Computed values

Sr$_{2}$Ca$_{4}$Te$_{3}$Se$_{3}$ [C2/m]
functional: DFT (PBEsol)
remark: doubtful
m$_{e}$*: 0.36 m_0

TaAs$_{2}$ [P6$_{4}$22]
functional: HISS
mean atomic volume: 16.3 Å³ per atom

MgZnO$_{2}$ [Pmmn], (100) biaxial strain, ε = +2%
functional: optB88-vdW
ΔE vs. the undeformed cell: 8.449 meV per atom
mean biaxial stress (tension positive): 6.630 GPa

FeTaCSe2 [P3m1]
functional: r2SCAN+rVV10
N(E) within ~0.2 eV of E$_{F}$: 0.377 states/eV per atom

B20 ReSi
functional: LAK
theoretical band gap E$_{g}$: 0.00 eV
measured: band gap = 0 eV (FeSi type, a metal, no gap)

Ge$_{3}$Se$_{4}$O$_{2}$ [P1], (010) biaxial strain, ε = +1.2%
functional: DFT (PBEsol)
remark: without LO-TO splitting
highest phonon wavenumber at q = 0 (without LO–TO splitting): 748 cm^-1

MgP$_{4}$ [P2$_{1}$/c]
functional: r2SCAN meta-GGA
a: 5.173 Å
b: 5.106 Å
lattice parameter c: 7.560 Å
ρ: 2.494 g/cm^3
mean nearest-neighbor separation: 2.270 Å
conventional unit-cell parameter β: 98.75 °
measured: a = 5.144, b = 5.085, c = 7.526 Å (on the paper's own axes), density = 2.56 g/cm³ (CdP4 type, powder, directly measured density)

CdSnP$_{2}$ chalcopyrite, shear strain of +1.5% between the [110] and [001] directions
functional: HSE06 hybrid DFT
mean nearest-neighbor separation: 2.530 Å
minimum first-shell coordination distance d$_{min}$ of Sn: 2.513 Å
largest Sn–ligand distance in the first coordination shell: 2.524 Å

Hf2TiRh [P4/mmm]
functional: PET-OMat-S (machine-learned potential)
lowest ω$_{opt}$(Γ) (< 0 if imaginary): 87.79 cm^-1

LuAlBr$_{4}$Cl$_{2}$ [C2]
functional: PET-OMat-S+D3(BJ) (machine-learned potential)
bulk modulus B$_{0}$: 17 GPa

Y$_{2}$AgAuTe [P-6m2], at 6 gigapascals
functional: WC
mean atomic volume: 23.9 Å³ per atom

LuSbO$_{4}$ [C2/m]
functional: SevenNet-l3i5 (machine-learned potential)
Voigt–Reuss–Hill shear modulus: 40.84 GPa
modulus of elasticity (Hill average): 111.1 GPa
Poisson's ratio (Hill): 0.359
polycrystalline longitudinal sound velocity: 5.305 km/s
aggregate shear-wave velocity V$_{S}$: 2.485 km/s
θ$_{D}$ from elastic constants: 337.0 K